Simulation summary

indium(III) nitride (space group P63/mmc, #194) by DFT (PBEsol) → mean atomic volume 12.9 A^3/atom; vs experiment: InN (P63mc): volume 15.39 Å³/atom (diffraction)